| crystal | space group | observed | functional | mean atomic volume [Å³ per atom] |
|---|---|---|---|---|
| β-Nb3Br8 | - | volume = 25.64 Å³/atom (diffraction) | PBE+D3(BJ) | 25.1 |
| L11 NiCu | R-3m, rhombohedral | - | PBEsol | 10.8 |
| Ta2AsPO10 | C2 | - | PBE | 13.6 |
| Cs2O | R-3m, rhombohedral | volume = 33.10 Å³/atom (diffraction) | PBE | 39.3 |
| InGa3O6 | Pc | - | PBE | 10.5 |
| Sb2Te3 | R-3m | volume = 31.97 Å³/atom (302 K, diffraction) | PBE+D3 | 32.7 |
| HfWN2 | P-6, hexagonal | - | PBE | 11.6 |
| Cd3Zn2S3TeSe | P1, triclinic | - | PBEsol | 24.6 |
| AgCuIn4 | I422, tetragonal | - | r2SCAN | 20.9 |
| TiSi2O6 | C222, orthorhombic | - | PBEsol | 15.7 |
| ZnSiS3 | R3m, rhombohedral | - | optB88-vdW | 19.2 |
| AgBiOCl2 | Cmcm, orthorhombic | - | PET-MAD-S 1.6+D3(BJ) (machine-learned potential) | 20.9 |